GaAl4N5 (P3m1); DFT-r2SCAN; volume per atom: 10.6 Å3/atom
Si₃F₁₀ (P2₁); DFT-HSE06; volume per atom: 20.2 Å3/atom
Sr₃W₂O₉ (C2); r2SCANh; volume per atom: 12.8 Å3/atom
Mg₂AlF₇ (P1̄); DFT-r2SCAN; volume per atom: 10.6 Å3/atom
ScTiCoNiAs2 (R3m); DFT-r2SCAN; volume per atom: 15.2 Å3/atom
Na₃Li₂CaNbNiAs₄ (P1); r2SCAN+rVV10; volume per atom: 19.9 Å3/atom
NaBi₃Ge₂As₆O₂₄ (P3̄); DFT-HSE06; volume per atom: 11.7 Å3/atom
Fe₂PtCu (P4/mmm); DFT-r2SCAN; volume per atom: 12.8 Å3/atom
Mg11SnAs8 (P-3m1); r2SCAN+rVV10; volume per atom: 21.7 Å3/atom
ZrNb₃O₈ (P4̄m2); DFT-r2SCAN; volume per atom: 12.6 Å3/atom
CaTa2O6 (Pmn21); r2SCANh; volume per atom: 12.8 Å3/atom; vs experiment: CaTa2O6 (Pnma): volume 12.41 Å³/atom (diffraction)
Rh₂Ge (Fm3̄m); DFT-PBEsol; volume per atom: 15.3 Å3/atom; vs experiment: Rh2Ge (Pnma): volume 13.73 Å³/atom (diffraction)
MoTc₆C (P3m1); DFT-r2SCAN; volume per atom: 13.3 Å3/atom
La3YSb4Te4 (Pm); r2SCAN+rVV10; volume per atom: 30.5 Å3/atom
ordered BeTe₀.₅Se₀.₅ (I4̄2d); r2SCAN+rVV10; volume per atom: 19.6 Å3/atom
TaVO₅ (Pnma); r2SCAN+U+rVV10; volume per atom: 16.4 Å3/atom; vs experiment: volume 16.19 Å³/atom (diffraction)
ilmenite-type CuVO₃ (R3̄); DFT-HSE06; volume per atom: 10.2 Å3/atom
Ba(IO₃)₂ (C2); r2SCAN+rVV10; volume per atom: 18.8 Å3/atom
SiC₂N₂O₆F₆ (P3̄m1); r2SCAN+rVV10; volume per atom: 17.5 Å3/atom
SeO₂ (P4₁2₁2); r2SCAN+rVV10; volume per atom: 13.9 Å3/atom; vs experiment: SeO2 (P42/mbc): volume 14.75 Å³/atom (286 K, diffraction)
BeAl2C2 (R3m); DFT-r2SCAN; volume per atom: 10.1 Å3/atom
Mg8Ni3Mn2O13 (Cm); r2SCAN+U; volume per atom: 9.5 Å3/atom
Mn₂TiO₆ (P3̄1m); r2SCAN+U; volume per atom: 9.5 Å3/atom
CoAlO₃ (R3c); DFT-r2SCAN; volume per atom: 8.5 Å3/atom
Fe₂CoRu (Fm3̄m); DFT-r2SCAN; volume per atom: 12.4 Å3/atom
CoIrAl₆ (P6̄m2); DFT-r2SCAN; volume per atom: 14.6 Å3/atom
Mg₂Cd₈Sb₃As₁₇ (C2); r2SCAN+rVV10; volume per atom: 25.6 Å3/atom
Ti₅NbTe₂ (P4̄m2); r2SCAN+rVV10; volume per atom: 17.4 Å3/atom
CdSb₂ (I4₁22); DFT-r2SCAN; volume per atom: 32.2 Å3/atom
ScRu₂Ge₂ (I4/mmm); DFT-PBEsol; volume per atom: 16.6 Å3/atom
Ba₃ScSbTeS₃ (P3̄); r2SCAN+rVV10; volume per atom: 30.5 Å3/atom
Rb4KTlCd2Ga2Se8 (P21); DFT-r2SCAN; volume per atom: 32.1 Å3/atom